Computed values

ZrSiS (space group P4/nmm) by DFT-HSE06 -> theoretical E$_{g}$ 0.0 eV [observed: band gap 0 eV (tetragonal layered, metallic, no gap)]
YScGa2N4 (space group R-3m), on the lattice of YScIn2N4 by rVV10 -> theoretical E$_{g}$ 0.7 eV
C (carbon) (space group No. 227), -0.5% biaxial strain in the (001) plane by DFT-HSE06 -> theoretical E$_{g}$ 5.3 eV [observed: unstrained C (diamond, Fd-3m): band gap 5.33 eV (indirect)]
Cd$_{2}$SiO$_{4}$ (cadmium orthosilicate) (space group No. 122), on the lattice of Zn2SiO4 by HSE06@PBE -> theoretical E$_{g}$ 3.3 eV
LiBiZr2O6 (space group P4/mmm) by DFT-HSE06 -> theoretical E$_{g}$ 3.1 eV
S$_{2}$MoO$_{9}$ (space group No. 65) by MS2 -> theoretical E$_{g}$ 0.0 eV
barium strontium zirconium oxide (Ba$_{2}$SrZr$_{3}$O$_{9}$) (space group No. 123), on the lattice of Ba2SrTi3O9 by DFT-HSE06 -> theoretical E$_{g}$ 5.0 eV
Cs2TeI6 (space group Fm-3m) by PBE0@PBE -> theoretical E$_{g}$ 2.4 eV [observed: band gap 1.5 eV (powder, 300 K, UV-vis absorption)]
TlCl (thallium(I) chloride) (space group No. 225), +0.75% uniaxial strain along [001] by GW (G₀W₀@PBE) -> theoretical E$_{g}$ 4.0 eV [observed: unstrained TlCl (CsCl structure, Pm-3m): band gap 3.25 eV (4.2 K, indirect, X6+ to R6-)]
intermetallic TaNb$_{2}$WCo$_{8}$ (space group No. 160), no spin by DFT-PBEsol -> theoretical E$_{g}$ 0.0 eV
lanthanum molybdenum nitride (LaMoN$_{3}$) (space group No. 99) by DFT-PBE -> theoretical E$_{g}$ 0.0 eV
In$_{2}$SeS (space group No. 31), +0.8% biaxial strain in the (001) plane by HSE06@PBE -> theoretical E$_{g}$ 1.9 eV